DFT results

Formula & Symmetry & System & Theory & Result & observed \\
\hline
K$_3$H$_2$GeNO$_3$ & P$\bar{1}$ & germanium-site indium (In$_{Ge}$), sublattice concentration 1/4 & DD-RSH-CAM & calculated gap between filled and empty levels 4.592 eV; net spin moment of the cell 1 μB; largest spin moment on one atom 0.789 μB & - \\
SrAl2Ge2O8 & P-3 & (11-20) surface, 8.0 Å film & HSE & calculated smallest direct gap 3.366 eV & - \\
Si$_2$GeSn(100) & P2/m & hydrogen-terminated film, 20.0 Å thick & r2SCAN+rVV10 & calculated smallest direct gap 0.205 eV & - \\
Mg3Y3IrZn2 & P-62m & - & PET-MAD-S 1.6 (machine-learned potential) & shear modulus (Hill average) 20.11 GPa; Young's modulus (Hill average) 53.97 GPa; elastic constant C11 78.57 GPa; elastic constant C12 34.63 GPa; elastic constant C13 55.67 GPa; elastic constant C33 67.77 GPa & - \\
Ge$_2$Si$_3$C$_2$ & Cm & neutral carbon monovacancy (V$_{C}$) (site 2 of 4), pure-element reservoirs, 42-atom supercell & r²SCAN & formation energy -0.20 eV & - \\
LaScSe2 & R-3m & (11-20) surface, 7.9 Å film & LDA & work function 3.07 eV & - \\
Au12AgZn3 & P4/mmm & - & BEEF-vdW & density of states within about 0.4 eV of the Fermi level 0.286 states/eV per atom & - \\
TiWO$_3$(100) & C2/m & film thickness 5.2 Å & GGA-PBEsol & density of states within about 0.2 eV of the Fermi level 0.471 states/eV per atom & - \\
BaSr$_2$Fe$_2$SnO$_9$ & P$\bar{3}$m1 & - & LDA & largest spin moment on one atom 2.827 μB & - \\
CaGa$_4$O$_7$ & C2/c & oxygen-site arsenic (As$_{O}$) (site 3 of 4), sublattice concentration 1/14 & HSE & calculated widest gap near the Fermi level 2.014 eV; calculated gap between filled and empty levels 2.014 eV; net spin moment of the cell 1 μB; largest spin moment on one atom 0.402 μB & - \\
Cr3Si-type Nb$_3$Rh & - & rhodium-site cobalt (Co$_{Rh}$), sublattice concentration 1/8 & r²SCAN & lattice constant a 5.138 Å; mean distance from the doped site to its 12 nearest neighbours 2.843 Å; change in volume per atom -0.627 % & - \\
BaTiSe$_3$ & P3m1 & - & GGA-PBEsol & calculated widest gap near the Fermi level 0.495 eV; calculated gap between filled and empty levels 0.495 eV & BaTiSe3 (P31c): band gap = 0.2 eV (lowest absorption edge in polarised infrared transmission) \\